Computed values

Compound, Space group, Case, Method, Remark, Result, measured
Ga5N3As2, R3m, at 5 GPa, r²SCAN, -, lowest zone-center optical phonon frequency (negative if imaginary) 46.24 cm⁻¹, -
Ca1 Cl6 Cs2 Ge1, #225, -, PET-MAD-S 1.6 (machine-learned potential), -, bulk modulus B_0 28 GPa, -
B2 Co1 Pd1, #38, -, HSE, -, calculated energy gap 0.00 eV, -
F1 Na2 Sb1 Sr1, #123, -, r²SCAN, -, volume per atom 23.3 Å³/atom, -
Al4 Co1, #139, under +2.25% shear between [110] and [001], r²SCAN, -, "electronic density of states near the Fermi level (within about 0.2 eV) 0.386 states/eV per atom; free-carrier plasma energy averaged over all directions 6.460 eV; bulk resistivity × MFP, directional mean 9.853 10⁻¹⁶ Ω m²; strain energy 1.397 meV per atom; tangential stress 1.406 GPa", -
Ga1 Rh2 Zn1, #123, -, r2SCAN+D3(BJ), -, electronic density of states near the Fermi level (within about 0.2 eV) 0.259 states/eV per atom; average band velocity magnitude at E_F 7.626 10⁵ m/s, -
Hf1 Ru2 Sb2 Zr1, #115, -, LDA (VWN), doubtful: it includes the strain energy of another functional's geometry, enthalpy of mixing ΔH_mix from the F-43m end members HfRuSb and ZrRuSb -0.382 meV per atom, -
In3Al2Ga2SbAs6, Cm, -, GGA-PBEsol, -, polycrystalline shear modulus in the Voigt-Reuss-Hill approximation 31.89 GPa; E_VRH 81.25 GPa; maximum zone-centre vibrational frequency of the computational cell 338.8 cm⁻¹; enthalpy of mixing ΔH_mix from the Cm end members In3Ga4SbAs6 and In3Al4SbAs6 -1.169 meV per atom; Poisson's ratio (Voigt–Reuss–Hill average) 0.274; H_V (empirical estimate) 4.815 GPa, -
Ag1 Cd2 Pt1, #123, -, HSE, -, electronic density of states near the Fermi level (within about 0.2 eV) 0.242 states/eV per atom, -
Ca1 Cu3 Sc2, #123, -, r²SCAN, -, volumetric mass density 4.812 g/cm^3; average nearest-neighbor distance 2.804 Å; a-axis lattice constant 3.317 Å; unit cell dimension c 10.05 Å; mean first-shell distance at the Cu site 3.028 Å, -
Au1 Pd1 Sn2, #164, -, GGA-PBEsol, -, heat of formation -0.39 eV atom⁻¹, -
A15 Nb3Au, -, -, GGA-PBEsol, -, Poisson's ratio (Voigt–Reuss–Hill average) 0.346; longitudinal wave speed c_L in a polycrystal 5.077 km/s; S-wave velocity of the polycrystalline material 2.466 km/s; Θ_D (elastic) 319.1 K, Debye temperature = 253 K (by calorimetry)
Al1 Mo5, #65, -, PET-OMat-S (machine-learned potential), -, lowest zone-center optical phonon frequency (negative if imaginary) 108.2 cm⁻¹, -
Br2 Cl1 Rb3, #63, -, SevenNet-l3i5 (machine-learned potential), -, polycrystalline shear modulus in the Voigt-Reuss-Hill approximation 6.56 GPa; E_VRH 16.73 GPa; Poisson's ratio (Voigt–Reuss–Hill average) 0.275; longitudinal wave speed c_L in a polycrystal 2.666 km/s; S-wave velocity of the polycrystalline material 1.485 km/s; Θ_D (elastic) 141.6 K, -
ordered AlAs0.5P0.5, #160, -, r²SCAN, -, heat of formation -0.68 eV atom⁻¹, -
Hg1 S3 Te1 Zn3, #156, -, LDA, -, heat of formation -0.54 eV atom⁻¹, -
chalcopyrite zinc silicon arsenide, -, -, r²SCAN, -, volume per atom 21.5 Å³/atom, -
Mg4 S5 Se3 Zn4, #1, -, r²SCAN, -, mean interatomic distance between selenium and its 4 nearest neighbouring atoms 2.514 Å, -
lead hafnate, #160, -, HSE, -, a-axis lattice constant 5.831 Å; unit cell dimension c 7.244 Å; volumetric mass density 10.13 g/cm^3; average nearest-neighbor distance 2.104 Å; shortest bond length from Pb to its first coordination sphere 2.433 Å; distance from Pb to its farthest first-shell neighbor 2.433 Å, -
titanium monosulfide, #187, under +2.25% shear between [1-100] and [0001], MACE-MPA-0 (machine-learned potential), -, lowest zone-center optical phonon frequency (negative if imaginary) 272.9 cm⁻¹, -
Ga2 Gd1 Ir2, #139, -1% [001] uniaxial strain, HSE, -, lowest zone-center optical phonon frequency (negative if imaginary) 84.05 cm⁻¹, -
Mg4TaNbN6, Cm, -, r²SCAN, -, lowest zone-center optical phonon frequency (negative if imaginary) 154.5 cm⁻¹; average high-frequency dielectric constant 5.063; static refractive index n(0) averaged over directions 2.250, -
Rh1 Y1 Zr2, #99, -, LDA, -, heat of formation -0.37 eV atom⁻¹, -
Ag3 Al2 Ga1 Se6, #5, -, vdW-DF3-opt1, -, volume per atom 24.4 Å³/atom, -
Ag1 Br3, #166, -, HSE, -, calculated minimum vertical band gap 1.544 eV, -
ordered Si0.625Ge0.375, #1, -, GGA-PBEsol, -, volume per atom 18.9 Å³/atom, -
SrMg4Sc, F-43m, "+2.4% uniaxial strain along [110], other dimensions held", HSE, -, lowest zone-center optical phonon frequency (negative if imaginary) 107.0 cm⁻¹, -
Cu3Au-type PdCu3, -, under 1.5 GPa pressure, HSE, -, calculated energy gap 0.00 eV, "PdCu3 (Fm-3m) at ambient pressure: band gap = 0 eV (a metal, no gap)"
Hf2 S4 Se2 Ti1, #8, -, r2SCAN+D3(BJ), -, heat of formation -1.67 eV atom⁻¹, -
AlTe, R-3m, +0.75% biaxial strain in the (0001) plane, r2SCANh, -, calculated minimum vertical band gap 2.275 eV, -
As1 Te1 Y1, #129, -, vdW-DF2, -, volume per atom 28.0 Å³/atom, -
Ge1 K1 Sb1, #186, -, GGA-PBEsol, -, lowest zone-center optical phonon frequency (negative if imaginary) 34.98 cm⁻¹, -